DFT results

Ga7Te10 (#155), pressurized to 8 GPa by DFT-PBEsol → computed minimum vertical band gap 0.690 eV
Cu2ZnSnS4 (I-42m) by SCAN → computed minimum vertical band gap 0.273 eV
NaCl-type MgTe, (001) in-plane biaxial strain of +1.5%, no out-of-plane cell relaxation by WC → computed minimum vertical band gap 2.042 eV [lab value: unstrained MgTe (F-43m): band gap 3.67 eV (2 K)]
zinc-blende AlSb, -1% [111] uniaxial strain by GW (G0W0@PBE) → computed minimum vertical band gap 2.254 eV [lab value: unstrained AlSb (F-43m): smallest direct gap 2.15 eV]
GeSi3 (#187), -0.75% (11-20) biaxial strain by DFT-PBE → computed minimum vertical band gap 0.653 eV
LiScN2O7 (#5) by DFT-PBE → computed minimum vertical band gap 2.281 eV
GeO2 (#181) by HSE03 → computed minimum vertical band gap 5.081 eV [lab value: GeO2 (rutile, P42/mnm): band gap 4.6 eV]
GeSi2O6 (#21), (100) in-plane biaxial strain of +2%, no out-of-plane cell relaxation by DFT-r2SCAN → computed minimum vertical band gap 4.872 eV
cubic RbPbI3 by PBEsol0 → computed minimum vertical band gap 2.544 eV
ZnLa2P2Te (#187), +0.75% (0001) biaxial strain by PBE0@PBE → computed minimum vertical band gap 3.169 eV
high quartz (SiO2) by TPSS → computed minimum vertical band gap 6.101 eV [lab value: SiO2 (P42/mnm): optical gap 8.75 eV (single crystal, 290 K, optical absorption threshold)]
CdHgBr4 (P-4m2) by PBE+D3 → computed minimum vertical band gap 1.804 eV
Zn2STe (#156), under uniaxial strain of -2.25% in the [1-100] direction, other dimensions fixed by HSE06@PBE → computed minimum vertical band gap 0.987 eV
YGaAlN3 (#156) by DFT (LDA) → computed minimum vertical band gap 2.001 eV
BeCdNCl (#156) by GLLB-SC → computed minimum vertical band gap 1.606 eV
HfTiO4 (#119), applied [110]–[001] shear of +0.75% by HSEsol (remark: doubtful: the cells may differ in a second way, such as a distortion that only some of them made, so their differences needn't come from the stated change) → computed minimum vertical band gap 4.319 eV